Computed values

AlScCO (space group P63mc); r2SCAN+rVV10; atomic volume 11.5 Å^3/atom; vs measured: AlScCO (R-3m): volume = 11.55 Å³/atom (293 K, diffraction)
In2PbS4 (space group Pnma); r2SCAN+rVV10; atomic volume 22.2 Å^3/atom; vs measured: volume = 22.13 Å³/atom (diffraction)
InCuSiTe4 (space group I-4); r2SCANh; atomic volume 31.6 Å^3/atom
CuZr2Sb3 (space group P-4m2); DFT (r2SCAN); atomic volume 22.2 Å^3/atom; vs measured: volume = 22.51 Å³/atom (diffraction)
SnInSc (space group Cmcm); DFT (r2SCAN); atomic volume 23.2 Å^3/atom
alpha-Bi2Pd (space group C2/m); r2SCAN+rVV10; atomic volume 25.1 Å^3/atom; vs measured: volume = 24.95 Å³/atom (diffraction)
Ti7Zr5O24 (space group Pc); DFT (r2SCAN); atomic volume 10.7 Å^3/atom
Sr5Ge2N6 (space group C2/c); DFT (r2SCAN); atomic volume 17.5 Å^3/atom
InEu3O (space group Pm-3m); DFT (r2SCAN); atomic volume 25.6 Å^3/atom
Ti2ZrO6 (space group P-31m); DFT (r2SCAN); atomic volume 11.1 Å^3/atom
Y2Ni2Cu15 (space group C2/m); DFT (r2SCAN); atomic volume 13.2 Å^3/atom
MgZrN2 (space group I41/amd); DFT (r2SCAN); atomic volume 11.4 Å^3/atom
NbRb2F6 (space group P-3m1); DFT (r2SCAN); atomic volume 16.8 Å^3/atom; vs measured: volume = 17.03 Å³/atom (293 K, diffraction)
Be2CuRh (space group P4/mmm); DFT (r2SCAN); atomic volume 10.1 Å^3/atom
sodium lanthanum titanate (space group R3); hybrid DFT (HSE06); atomic volume 11.5 Å^3/atom
Pd2Sr2Sb (space group C2/c); r2SCAN+rVV10; atomic volume 24.7 Å^3/atom
2H-CuAlO2 (space group P63/mmc); DFT-PBEsol; atomic volume 9.9 Å^3/atom; vs measured: volume = 9.99 Å³/atom (diffraction)
VNb2C2 (space group C2/m); DFT-PBEsol; atomic volume 12.0 Å^3/atom
Zr4Co4Ge7 (space group I4/mmm); DFT (r2SCAN); atomic volume 15.1 Å^3/atom
Mn2Te3O8 (space group C2/c); r2SCAN+U; atomic volume 15.9 Å^3/atom; vs measured: volume = 15.67 Å³/atom (diffraction)
La4RhTe3 (space group P2/c); r2SCAN+rVV10; atomic volume 32.7 Å^3/atom
α-copper(II) iodate; r2SCAN+U+rVV10; atomic volume 14.1 Å^3/atom
AuBiO2 (space group Cmcm); DFT (r2SCAN); atomic volume 19.5 Å^3/atom
zinc-blende cadmium telluride; r2SCANh; atomic volume 35.2 Å^3/atom; vs measured: volume = 34.01 Å³/atom (diffraction)
Al3Pd2Ba (space group P6/mmm); r2SCAN+rVV10; atomic volume 19.9 Å^3/atom
K2S2O6 (space group P321); DFT (r2SCAN); atomic volume 17.3 Å^3/atom; vs measured: volume = 17.40 Å³/atom (diffraction)
GaRh3Y2 (space group R-3m); DFT (r2SCAN); atomic volume 17.7 Å^3/atom
Bi8S3 (space group R-3m); r2SCAN+rVV10; atomic volume 30.8 Å^3/atom
In7Ag5Na (space group Imm2); DFT (r2SCAN); atomic volume 22.0 Å^3/atom
tetraphosphorus hexasulfide (space group P21/m); r2SCAN+rVV10; atomic volume 23.5 Å^3/atom
Pd6CuSn2 (space group C2/m); DFT (r2SCAN); atomic volume 15.6 Å^3/atom
Ni2SiP (space group Pbca); DFT (r2SCAN); atomic volume 12.3 Å^3/atom